Computed values

Na₂ZrN₂ (space group P3̄m1) by vdW-DF-cx → V/N 17.1 Å³/atom
YHS (space group P6₃/mmc) by GGA-PBE → ΔH_f -1.55 eV per atom
Li₃Mn₂GeP (space group P4mm) by GGA-PBE → V/N 14.7 Å³/atom
LaIrH₆ (space group R3̄m) by r²SCAN → ΔH_f -0.61 eV per atom
BaNiSb₂ (space group Cccm) by GGA-PBE → net spin moment 0.00 μ_B/atom
CaMgMnBi₂ (space group P3̄m1) by HSE06 → computed band-gap energy 1.01 eV
AlO(OH) (aluminum oxide hydroxide) (space group Cmc2₁) by r2SCAN+rVV10 → exfoliation energy per unit area 59.1 meV/Å^2, IP of the freestanding monolayer 5.91 eV, areal magnetization of an isolated monolayer 0 μB per nm², computed ΔE (lowest direct gap − fundamental gap, free-standing 1L) 0.00 eV, computed ΔE_g (free-standing 1L − bulk) -1.17 eV
MnSbF₈ (space group Pbam) by r2SCAN+U+rVV10 → maximum magnetic moment on an individual atom 3.17 μ_B, μ_0M_s 0.00 T, E(lowest non-FM order) − E(FM) -2 meV per magnetic atom
ThHf₂N₂ (space group R3̄m) by r²SCAN → V/N 16.2 Å³/atom
In2HfWO8 (space group P2) by r2SCANh → ΔH_f -2.49 eV per atom
SrMg₄PbSb₂ (space group R3̄m), nonmagnetic calculation by r²SCAN → ΔH_f -0.65 eV per atom
CrSbO₄ (chromium antimonate) (space group P4̄2₁m) by r2SCAN+U+rVV10 → computed smallest valence-to-conduction band separation at the same k-point 2.34 eV
CsAg₂Sb (space group I4₁/amd) by r²SCAN → crystal density 5.00 g/cm3, ΔE vs. competing phases 117 meV per atom, atomisation energy per atom 2.43 eV per atom
MnS₃ (space group C2/m) by GGA-PBE → net spin moment 0.49 μ_B/atom
AlP (aluminium phosphide) (space group Aem2) by r²SCAN → V/N 21.8 Å³/atom
AgPb₂(PO₄)₂ (space group P1̄) by r²SCAN → computed band-gap energy 0.80 eV
CsPaSe₃ (space group Pnma) by r2SCAN+rVV10 → V/N 34.3 Å³/atom
Li2Zn3O4 (space group P-4m2) by r²SCAN → ΔH_f -1.74 eV per atom
Zn₂GeSe₄ (space group I4̄2m) by HSE06 → net spin moment 0.00 μ_B/atom
FeAl₂I₈ (space group C2/m) by r2SCAN+U+rVV10 → ΔH_f -0.66 eV per atom
aragonite-type lead(II) carbonate by r2SCAN+rVV10 → bulk modulus B_0 70 GPa; vs lab value: bulk modulus 63 GPa (powder, high-pressure X-ray diffraction)
PtRh2O4 (space group I41/amd) by r²SCAN → ΔH_f -0.52 eV per atom
K3NaS2 (space group P-4m2) by GW (G0W0@r2SCAN) → computed band-gap energy 4.26 eV
Rb₆Cr₅S₈ (space group I4mm), element: Cr by r2SCAN+U+V (U and V by linear response) → maximum local magnetic moment (r2SCAN+U+V) 3.47 μ_B